Computed values

Formula; Space group; System; Theory; Remark; Result; experimental value
CsCl-type RuSi; Pm-3m; (110) surface, 10.4 Å film; DFT-PBE; -; density of states within about 0.2 eV of the Fermi level 0.374 states/eV per atom; -
SnGeSi4O12; C2; -; DFT (LDA); -; calculated band gap 3.50 eV; -
Al5InAs6 (010) surface; Cm; 6.1 Å thick film; DFT-HSE06; -; electron affinity 4.88 eV; -
MoSSe; P63mc; sheet, 2 layers; PBE+D3(BJ); -; hole mass (harmonic mean over directions) 1.138 m_e; -
Zr2CS MAX phase; P63/mmc; (11-20) surface, 8.5 Å film; DFT-PBEsol; -; "mean distance to the nearest neighbour 2.317 Å; distance between the film's outermost nuclei 7.148 Å; shortest distance between two atoms 2.209 Å"; -
face-centered cubic iridium; -; -; PET-OMat-S (machine-learned potential); -; bulk modulus 334 GPa; bulk modulus 355 GPa (fcc)
BaPCl; Cc; (001) biaxial strain ε∥ = -3%, ordered-cell indexing; HSE06@PBE; -; "calculated widest gap near the Fermi level 1.432 eV; calculated gap between filled and empty levels 1.432 eV"; -
bismuth arsenate (001) surface; I4_1/a; 11.6 Å thick film; DFT-PBEsol; -; ionization potential 7.26 eV; -
corundum-type In2O3; R-3c; -; PBEsol+D3(BJ); doubtful: it includes the strain energy of another functional's geometry; formation energy -1.71 eV/atom; formation enthalpy -925.92 kJ/mol, or -1.9193 eV/atom (α, 298 K)
Hg3STe2 (11-20) surface; P3m1; 8.9 Å thick film; DFT-PBEsol; doubtful: the cells may differ in a second way, such as a distortion that only some of them made, so their differences needn't come from the stated change; calculated smallest direct gap 0.654 eV; -
NaCl-type tin monophosphide; -; -; MS2; -; density of states within about 0.4 eV of the Fermi level 0.310 states/eV per atom; -
tungsten disulfide; -; W-site vanadium in a sheet, 8.33% V doping; DFT (LDA); doubtful; "net spin moment of the cell 0.337 μB; largest spin moment on one atom 0.099 μB"; -
HfSSe; P2/m; nanosheet, layer number N = 1; HSE06@PBE; -; ionization potential 6.20 eV; -
WTeSe; Pm; nanosheet, layer number N = 1; PBE+D3(BJ); doubtful: the gap is so narrow that the bands may be crossed or inverted; calculated band gap 0.07 eV; -
proustite (silver thioarsenite); -; neutral Ag-on-As antisite (Ag_As), relative to the pure elements, supercell of 28 atoms; DFT-PBEsol; -; formation energy 1.58 eV; -
CuAu-ordered Ga2PAs; P-4m2; neutral Ga-on-As antisite (Ga_As), 32-site supercell; DFT (LDA); doubtful; calculated widest gap near the Fermi level 0.438 eV; undoped GaP0.5As0.5 (alloy, F-43m): band gap 2.05 eV
magnesium metavanadate; Amm2; -; DFT-PBE; -; volume 15.4 Å³/atom; MgV2O6 (C2/m): volume 11.28 Å³/atom (diffraction)
CsSc3Au2Te6; C2/m; -; PET-OMat-S (machine-learned potential); -; "shear modulus (Hill average) 15.10 GPa; Young's modulus (Hill average) 39.01 GPa; Poisson's ratio (Hill average) 0.292; longitudinal speed of sound in a polycrystal 2.871 km/s; transverse speed of sound in a polycrystal 1.556 km/s; elastic Debye temperature 163.4 K"; -
MoReSe4; Cm; nanosheet, N = 2 layers; optB88-vdW; -; density of states within about 0.2 eV of the Fermi level 0.429 states/eV per atom; -
PbGeSi14; P-42m; Si-site In (In_Si) (site 5 of 5), site fraction 1/28; DFT-PBE; doubtful; "net spin moment of the cell 0.233 μB; largest spin moment on one atom 0.015 μB"; -
Ni4GeSi3; Pm; Ni-site Mn (Mn_Ni) (site 3 of 4), site fraction 1/16; DFT-PBE; -; "density of states within about 0.4 eV of the Fermi level 0.314 states/eV per atom; spin polarisation near the Fermi level -5.34 %; net spin moment of the cell 0.799 μB; largest spin moment on one atom 0.836 μB"; -
4H-silicon carbide; P6_3mc; -; DFT-HSE06; -; "calculated widest gap near the Fermi level 3.228 eV; calculated gap between filled and empty levels 3.228 eV"; band gap 3.26 eV (4H, below 5 K)
In2GaSbAs2 (11-20) surface; P3m1; 8.8 Å thick film; HSEsol; -; ionization potential 5.26 eV; -
Si2As2O (010) surface; Cmc2_1; 6.3 Å thick film; DFT-PBEsol; -; surface energy 0.16 J/m2; -
W2MoSi6 (001) surface; C2/m; 8.9 Å thick film; DFT-PBE; -; work function 4.08 eV; -
In3AlP4; Cm; -; DFT-PBEsol; -; hole mass (harmonic mean over directions) 0.183 m_e; -
Mo4SSe7; Cm; nanosheet, layer number N = 1; r2SCAN+rVV10; -; calculated smallest direct gap 1.588 eV; -
In5AsSb4; I-4m2; In-site Ti (Ti_In) (site 3 of 3), 20% Ti doping; LAK; -; "net spin moment of the cell 0.983 μB; largest spin moment on one atom 0.926 μB"; -
Ga5AlSb6; P3m1; Te substituting for Sb (site 6 of 6), 1 in 18; DFT-PBEsol; -; calculated gap between filled and empty levels 0.000 eV; -
Hg2SSe; P3m1; -; SevenNet-l3i5 (machine-learned potential); -; "shear modulus (Hill average) 12.29 GPa; Young's modulus (Hill average) 33.79 GPa; elastic constant C11 62.16 GPa; elastic constant C12 39.78 GPa; elastic constant C13 32.78 GPa; elastic constant C33 70.91 GPa"; -
Mg2LaNi (001) surface; Cmcm; 4.1 Å thick film; DFT (LDA); -; density of states within about 0.2 eV of the Fermi level 0.947 states/eV per atom; -
Ag3Pt; Pm-3m; -; PET-MAD-S 1.6 (machine-learned potential); -; volume 16.7 Å³/atom; -